[r2SCAN meta-GGA] ZrNb₂N₃ (#71), -2.4% (100) biaxial strain: density of electronic states g(E) within roughly 0.2 eV on either side of the Fermi level = 0.379 states/eV per atom
[DFT (PBEsol)] BFO (#161) (remark: not the ground state): density of electronic states g(E) within roughly 0.2 eV on either side of the Fermi level = 0.586 states/eV per atom, near-EF spin polarization = -63.75 %, highest spin moment of any atom = 2.595 μB, relative energy E_rel (reference: C2/m structure) = -7.24 meV per atom; vs measured: ordered moment 3.9 μB (for Fe, give or take 0.2, including the spin that spreads onto neighbouring oxygen, at 5 K, by inelastic neutron scattering, on a single crystal)
[DFT (PBEsol)] VSnS₄, ultrathin sheet, under an in-plane biaxial strain of -0.75%: electron work function = 5.86 eV
[r2SCAN meta-GGA] InBe4Au3 (R3): average volume per atom = 13.6 Å³ per atom
[DFT-LDA] KRbGe₂O₃ (#166), keeping the KRbSn₂O₃ lattice: average nearest-neighbor distance ⟨dNN⟩ = 2.219 Å, average nearest-neighbor distance at the 3-coordinate Ge site = 1.926 Å
[DFT (PBE)] PtFeCo₃Ni₃ (#99), -1.5% (001) biaxial strain: density of electronic states g(E) within roughly 0.2 eV on either side of the Fermi level = 1.144 states/eV per atom, near-EF spin polarization = -65.96 %, highest spin moment of any atom = 2.729 μB, strain-induced change in total energy = 4.609 meV per atom, ⟨σ∥⟩ (tension positive) = -3.745 GPa
[DFT (PBEsol)] cubic perovskite sodium magnesium fluoride: incompressibility = 74 GPa; vs measured: NaMgF3 (Pnma): bulk modulus 75.6 GPa (single crystal, Brillouin scattering)
[DFT (PBE)] titanium sesquioxide (#166) (remark: doubtful): total (electronic + ionic) dielectric constant = 7.8; vs measured: Ti2O3 (corundum, R-3c): static permittivity 45 (approximate)